Calculated properties

CsTlI2Br in P4/mmm by PBE → volume 46.4 Å³/atom
Si3GeSn2 in P3m1 by MACE-MPA-0 (machine-learned potential) → volume 25.6 Å³/atom
titanium(III) nitride by PBE → volume 9.6 Å³/atom [observed: volume = 9.49 Å³/atom (diffraction)]
Ga2SeS in P-3m1 by PBE+D3(BJ) → volume 23.0 Å³/atom